DFT results

Al₂AsGa₃Sb₄ (space group No. 44) by r²SCAN → enthalpy of formation -0.28 eV/atom
GeO₈Zr₃ (space group No. 65), Va_{Zr}× (site 1 of 2), 24-atom supercell by PBEsol → average outward displacement of the defect's nearest neighbors 0.204 Å, maximum displacement of a host atom from its unrelaxed position 0.561 Å
KS₂Sb (space group No. 15) by PBEsol → average high-frequency dielectric constant 5.885, n_avg (long-wavelength limit, mean over directions) 2.426
As₃Ga₂In (space group No. 156), (112̄0) face, 6.3 Å thick layer by WC → ionisation energy 4.96 eV
Na2MnTa3O8 (space group R3m) by PBE → electronic DOS in a window of about ±0.4 eV centered on the Fermi energy 0.273 states/eV per atom, degree of spin polarisation around EF -4.68 %, highest spin magnetic moment among all atomic sites 4.202 Bohr magnetons
3R-CNb₂S₂ by r²SCAN+D3(BJ) → volume 15.8 Å3/atom [experimental value: volume = 15.76 Å³/atom (diffraction)]
BST50 (space group No. 160), F_{O} (6-fold site), F doping level: 8.33% by PBE (remark: doubtful) → total magnetic moment per cell 0.105 Bohr magnetons, highest spin magnetic moment among all atomic sites 0.035 Bohr magnetons
LaTeCl (space group P4/nmm), Ba substituting for La, 25% Ba by r²SCAN → a 4.614 Å, lattice parameter c 8.413 Å, ⟨d⟩ from the doped site to its 9 NNs 3.307 Å, ΔV/V (per-atom volumes) 3.744 %
molybdenum(IV) sulfide, W_{Mo} in a sheet, 1 out of 12 by PBE → conduction band minimum below the vacuum level 4.27 eV
cadmium(II) chloride (space group No. 166), 2D sheet, 2-layer slab by PBE0@PBE → ionisation energy 9.34 eV
BiSbSe₄Tl₂ (space group No. 12), (010) face, 10.5 Å thick layer by LDA (remark: doubtful: it includes the strain energy of another functional's geometry) → surface energy σ 0.56 J m⁻²
BiCl₄Li (space group No. 12), 2D sheet, 2-layer slab by r²SCAN+D3(BJ) → calculated minimum direct energy gap 3.511 eV
GeSi₇Ti₄ (space group No. 5), Al_{Si} (site 5 of 5), Al doping level: 7.14% by PBE → electronic DOS in a window of about ±0.4 eV centered on the Fermi energy 0.406 states/eV per atom
TaNiB2, (001) film, about 8 Å thick, with Pd for the outermost Ni by PBEsol → work function φ 5.14 eV
WMoTe4 (space group Pmn21), sheet, 2 layers by MACE-MPA-0 (machine-learned potential) (remark: doubtful: it includes the strain energy of another functional's geometry) → energy of cleavage -0.11 J m⁻²
CoFe₂MnNi₂Pt₂ (space group No. 12) by r²SCAN (remark: doubtful: it includes the strain energy of another functional's geometry) → enthalpy of formation -0.22 eV/atom
La₄S₃Te₃ (space group No. 8), I_{Te} (site 3 of 3), 1 out of 9 by vdW-DF-cx (remark: doubtful) → total magnetic moment per cell 0.025 Bohr magnetons, highest spin magnetic moment among all atomic sites 0.002 Bohr magnetons
C₂SiTi (space group No. 156), N_{C} (site 2 of 8), 1 out of 24 by PBEsol → a 3.184 Å, lattice parameter c 21.10 Å, ⟨d⟩ from the doped site to its 4 NNs 1.953 Å, ΔV/V (per-atom volumes) -0.388 %
Al₃As₄P₂Sb₃ (space group No. 8) by MACE-MPA-0 (machine-learned potential) → volume 24.5 Å3/atom
AlGa₃Sc₂Si₄Ta₂ (space group No. 5) by PET-OMAD-S (machine-learned potential) → enthalpy of formation -0.36 eV/atom
AlAs₃Ga₂ (space group No. 119), Ni_{Ga}, 1 out of 10 by PBE → a 4.053 Å, lattice parameter c 17.22 Å, ⟨d⟩ from the doped site to its 4 NNs 2.359 Å, ΔV/V (per-atom volumes) -1.146 %
Cd₂Se₂TeZn (space group No. 156), (112̄0) face, 8.8 Å thick layer by PBE → surface energy σ 0.25 J m⁻²
gallium(II) selenide, Va_{Se}× in a sheet, 36-atom supercell by r²SCAN → conduction band minimum below the vacuum level 4.59 eV
FeCl3 (space group P312) by PBEsol → magnetic moment per atom 1.25 Bohr magnetons per atom
Ir4AlGa3 (space group Im-3m) by PBEsol → enthalpy of formation -0.53 eV/atom
silver metagermanate (space group No. 59), (100) face, 7.6 Å thick layer by PBEsol (remark: doubtful) → electronic DOS in a window of about ±0.2 eV centered on the Fermi energy 0.153 states/eV per atom
LiS₃SeTeY₃ (space group No. 174) by SCAN → E_mix (ref. LiY₃S₃Se₂ and LiY₃S₃Te₂, both P6̄2m) -3.681 meV/atom
CsK2Na (space group P4/mmm) by PBE+D3(BJ) → volume 68.8 Å3/atom
GeSbTe₄Y, 2D sheet by LDA (remark: doubtful) → ionisation energy 6.19 eV
niobium diselenide (space group No. 194), 2D sheet, 2-layer slab by r²SCAN+D3(BJ)-ATM → work function φ 5.73 eV [experimental value: NbSe2 (P63/mmc): work function = 5.9 eV]
Al₂Co, (001)-oriented film, approximately 8 Å thick, with Ru on the outermost Al sites by r²SCAN → magnetic moment per atom 1.22 Bohr magnetons per atom
NbTa (space group No. 65), (100) face, 9.8 Å thick layer by PBEsol → work function φ 3.73 eV